DFT results

Compound  Space group  System  Method  Result  observed
1T-NbS2  P-3m1  at 1.5 GPa  HSE06+D3(BJ)  calculated E_gap 0.00 eV  NbS2 (phase not stated) at ambient pressure: band gap 0 eV (a metal, no gap)
SnZnY  No. 194  -  DFT (r2SCAN)  length of lattice vector a 4.553 Å; density 6.708 g/cm3; mean nearest-neighbour distance 2.830 Å  -
MnFeCoNi  R3m  -  PET-OMat-S (machine-learned potential)  stiffness matrix element C44 89.75 GPa; ν (Hill average) -0.321; longitudinal sound speed in the polycrystalline material 4.092 km s⁻¹; shear sound speed (polycrystalline) 3.226 km s⁻¹; θD from the mean sound velocity 463.7 K  MnFeCoNi (Fm-3m): Poisson's ratio 0.22 (polycrystal)
body-centered cubic Nb  -  -  rev-vdW-DF2  V/N 18.0 Å^3/atom  volume 18.56 Å³/atom (diffraction)